Crystal, Symmetry, Case, experimental value, Functional, Remark, Result
AgNaS, "P-6m2, hexagonal", -, -, MACE-MPA-0 (machine-learned potential), -, lowest zone-center optical phonon frequency (negative if imaginary) 79.58 cm-1
Ga3NiSc3Si2, "P-62m, hexagonal", -, -, DFT-r2SCAN, -, E_form -0.7 eV atom⁻¹
Bi2GeMg, "I-42d, tetragonal", -, -, WC, doubtful: it includes the strain energy of another functional's geometry, E_form 0.1 eV atom⁻¹
Be3Zn3Te4Se2, P1, -, -, DFT-PBEsol, doubtful: it relaxed to a cell whose proportions differ from the given one's by over 8%, bulk modulus B 59 GPa
Ge2IrLaMg, "I-4m2, tetragonal", -, -, PET-MAD-S 1.6 (machine-learned potential), -, lowest zone-center optical phonon frequency (negative if imaginary) 74.83 cm-1
Au3Pt2, "R-3m, rhombohedral", "+2% biaxial strain in the (0001) plane, other dimensions held", -, DFT-HSE06, -, density of electronic states g(E) within roughly 0.2 eV on either side of the Fermi level 0.363 states/eV per atom; E_strained − E_unstrained 17.20 meV per atom; average in-plane stress (tensile positive) 7.797 GPa
BaIn2Y, "P4/mmm, tetragonal", -, -, DFT-PBEsol, -, theoretical energy band gap 0.0 eV
CdS3Te2Zn4, "R3m, rhombohedral", -, -, DFT-HSE06, -, E_form -0.7 eV atom⁻¹
As2BaO11Sb2, "R-3m, rhombohedral", -, -, DFT-PBEsol, -, average electron effective mass 0.34 m_0
ZrSi2-type hafnium digermanide, -, -, -, DFT-PBEsol, -, lowest zone-center optical phonon frequency (negative if imaginary) 79.07 cm-1
Ga2N5Sc2Y, "I4/mmm, tetragonal", on the lattice of YSc2In2N5, -, DFT-HSE06, doubtful, theoretical minimum direct band gap 0.595 eV
gallium(III) selenide, "I41md, tetragonal", -, Ga2Se3 (Cc): volume 24.56 Å³/atom (diffraction), DFT-HSE06, -, volume per atom 29 A^3/atom
ZrAuCuZn, F-43m, -, -, DFT (LDA), -, volume per atom 15 A^3/atom
In5As4Sb, I-4, +3.6% shear strain between [001] and [110], -, PET-OMat-S (machine-learned potential), without LO-TO splitting, highest optical phonon frequency at Γ 206 cm-1
1T-vanadium disulfide, "P-3m1, trigonal", -, -, DFT-r2SCAN, -, density of electronic states g(E) within roughly 0.2 eV on either side of the Fermi level 0.338 states/eV per atom; average Fermi velocity 1.507 10⁵ m/s; spin polarization near the Fermi level 69.32 %; largest local magnetic moment (spin contribution) 1.093 μB
Cd3PbS4, "Pm-3m, cubic", -, -, BLYP, -, density of electronic states g(E) within roughly 0.4 eV on either side of the Fermi level 0.140 states/eV per atom; GH 26.70 GPa; Hill Young's modulus EH 68.73 GPa; polycrystalline Poisson's ratio ν (Hill average) 0.287; longitudinal sound velocity vl (polycrystalline) 3.909 km s⁻¹; shear sound speed (polycrystalline) 2.135 km s⁻¹